DFT results

With vdW-DF-cx, we obtain for CaO6Ru2Sr (#225) a net magnetization of 0.3 μB/atom.

Calculations on Ca2NH (P-3m1) (-2% uniaxial strain along [0001]) with PBEsol yield a strain energy per atom of 2.395 meV/atom and a longitudinal stress in uniaxial tension (+) or compression (−) of -2.256 GPa.

With r2SCAN, we obtain for GeHfO3 (#221) (at the lattice parameters of GeTiO3) a calculated lowest direct bandgap of 2.176 eV.

With GFN1-xTB (tight binding), we obtain for Ga5InN6 (#8) (-1.5% (001) biaxial strain, out-of-plane dimension fixed) a strain energy per atom of 4.306 meV/atom and an avg. in-plane stress (+ = tension) of -3.488 GPa.

In the lab, unstrained SiC (4H, P63mc) shows a band gap of 3.26 eV (300 K). With HSE06@PBE, we obtain for 4H-SiC (P63mc) (-1.6% biaxial strain in the (0001) plane) a calculated bandgap energy of 3.1 eV.

Calculations on Pd3Co3Si2 (Pmmm) with BLYP yield a ΔHf of -0.1 eV atom⁻¹.

Calculations on Fe6GaSn (#187) (spin-polarized, FM) with PBEsol yield a DOS within ~0.2 eV of EF of 0.541 states/eV per atom, a spin polarisation near the Fermi level of -26.05 % and a maximum local spin moment of 2.164 Bohr magnetons.

Calculations on BNNiP (#187) (at the lattice parameters of FeBNP) with LDA yield a DOS within ~0.2 eV of EF of 0.810 states/eV per atom, a mean carrier speed at the Fermi energy of 2.731 10⁵ m/s and a maximum local spin moment of 0.000 Bohr magnetons.

In experiments on unstrained CMn3Sn (cubic antiperovskite, Pm-3m), a = 3.994 Å (300 K, powder XRD). With PBEsol, we obtain for CMn3Sn (#221) (biaxially strained by +1.2% in the (111) plane) an a of 3.860 Å, a density of 8.533 g/cm³, a mean distance to the closest neighbouring atom of 2.086 Å, a shortest Mn nearest-neighbour distance of 1.930 Å, a distance from Mn to its farthest first-shell neighbor of 1.930 Å and an out-of-plane strain ε⊥ for the (111) orientation of -0.975 %.

With PBEsol, we obtain for AgAlNiRu (#216) a volume of 14 Å3/atom.

With BLYP, we obtain for NbMo (Cmmm) (remark: without LO-TO splitting) an ω_max(Γ) of 221 cm^-1.

Calculations on ordered In0.625Sc0.375N (#35) with PBEsol yield an a of 6.996 Å, a cell length b of 7.000 Å, a unit-cell parameter c of 9.803 Å, a density of 5.680 g/cm³, a mean distance to the closest neighbouring atom of 2.121 Å and a shortest N nearest-neighbour distance of 2.092 Å.